{"compound": "Pt3HfS6Se2", "space_group": "P3m1, trigonal", "method": "r2SCAN+D3(BJ)", "volume [Å³/atom]": 20.3}
{"compound": "ordered Hg0.75Zn0.25Se0.25Te0.75", "space_group": "Pmm2, orthorhombic", "system": "+2.4% biaxial strain in the (001) plane", "method": "Stillinger-Weber (force field)", "volume [Å³/atom]": 31.4}
{"compound": "YZr2Cu", "space_group": "P4mm", "method": "HSE06", "volume [Å³/atom]": 22.7}
{"compound": "Tl2Ga2Se3Te", "space_group": "R3m", "system": "+0.8% biaxial strain in the (0001) plane", "method": "rVV10", "volume [Å³/atom]": 30.6}
{"compound": "LaFBrI", "space_group": "R3m, rhombohedral", "method": "HSE06+D3", "volume [Å³/atom]": 29.8}
{"compound": "SrBrCl", "space_group": "P4/mmm", "system": "2 + 2 superlattice", "method": "PBEsol", "volume [Å³/atom]": 30.0}
{"compound": "GaHgRbF6", "space_group": "P312, trigonal", "method": "r²SCAN", "volume [Å³/atom]": 18.2}
{"compound": "Mg3InN3", "space_group": "P4/mmm", "method": "PBEsol", "volume [Å³/atom]": 12.5}
{"compound": "ordered Mg0.25Zn0.75Se0.75Te0.25", "space_group": "Amm2, orthorhombic", "system": "+3% biaxial strain in the (001) plane", "method": "r²SCAN", "volume [Å³/atom]": 25.6}
{"compound": "ordered GaSb0.5As0.5", "space_group": "R3m, rhombohedral", "system": "4 + 4 superlattice", "method": "PBEsol", "volume [Å³/atom]": 25.6}
{"compound": "rhombohedral LaAlO3", "space_group": "R-3c", "method": "MS1", "volume [Å³/atom]": 11.0, "observed": "volume = 11.05 Å³/atom (diffraction)"}
{"compound": "hexagonal Ga2S3", "method": "r²SCAN", "volume [Å³/atom]": 22.0, "observed": "Ga2S3 (Cc): volume = 21.34 Å³/atom (294 K, diffraction)"}